Computed values

Mg8Pd2Au [C2/m]; DFT-r2SCAN; mean atomic volume: 19 Å3/atom
BaCaMnTe3 [Cmcm]; r²SCAN+rVV10; mean atomic volume: 33 Å3/atom
AgPdO(PO4) [P-1]; DFT-r2SCAN; mean atomic volume: 12 Å3/atom
RbBe2B2O4(BO3) [Pmn21]; DFT-r2SCAN; mean atomic volume: 12 Å3/atom [lab value: volume 11.51 Å³/atom (293 K, diffraction)]
Sc3RuGa3Ge2 [P-62m]; DFT-r2SCAN; mean atomic volume: 17 Å3/atom
CrPd9Sn2 [P4/mmm]; DFT-r2SCAN; mean atomic volume: 16 Å3/atom
Ca5Si2Te2 [Cmce]; r²SCAN+rVV10; mean atomic volume: 28 Å3/atom
V2FeRh [P4/mmm]; DFT-r2SCAN; mean atomic volume: 13 Å3/atom
BaYbMnSe3 [Cmcm]; r²SCAN+rVV10; mean atomic volume: 27 Å3/atom
Y3ScAl8 [R3m]; DFT-r2SCAN; mean atomic volume: 20 Å3/atom
Fe3Ge [Pmmn]; DFT-r2SCAN; mean atomic volume: 12 Å3/atom [lab value: Fe3Ge (P63/mmc): volume 12.21 Å³/atom (diffraction)]
MgTiF5 [C2/c]; r²SCAN+U; mean atomic volume: 13 Å3/atom